r2SCAN+rVV10 gives monoclinic CuHgPCl (space group P21/c) an atomic volume of 19.8 Å3/atom.

r2SCAN gives cubic Ta3W (space group Pm-3n) a total magnetic moment per atom of 0.00 μB per atom.

r2SCAN+U predicts that monoclinic Ru2VO6 (space group Pc) has an atomic volume of 10.2 Å3/atom.

r2SCAN+rVV10 predicts that orthorhombic Pt3InAs5 (space group Pca21) has a formation enthalpy of -0.49 eV/atom.

r2SCAN+rVV10 predicts that lambda-Ta2O5 has an atomic volume of 12.2 Å3/atom. Experimentally, Ta2O5 (Pmmm) has a volume of 12.73 Å³/atom (diffraction).

r2SCAN+rVV10 gives the (01-11) surface of Ra2Ba4Au3Sb3 (space group P-3m1) an ionization potential of 3.12 eV.

r2SCAN+D4 predicts that trigonal Sb2Po2Se (space group P-3m1) has a compression modulus of 32 GPa.

r2SCAN predicts that the monoclinic BeSnAsP(100) surface (space group Cc) (remark: may be polar) has a surface energy σ of 0.93 J m⁻².

r2SCAN gives orthorhombic ZrFeSn2 (space group Pmma) (remark: the magnetic order is undecided) a total magnetic moment per atom of 0.67 μB per atom.

r2SCAN gives monoclinic Pr2Cd6O8(O2) (space group P21/c) (remark: 4f moments left out) a total magnetic moment per atom of 0.00 μB per atom.

r2SCAN gives orthorhombic Co5Ni6Al (space group Pmmm) a compression modulus of 212 GPa.

r2SCAN+U+rVV10 predicts that rhombohedral GaSnF7 (space group R-3) has a mass density of 4.84 g/cc.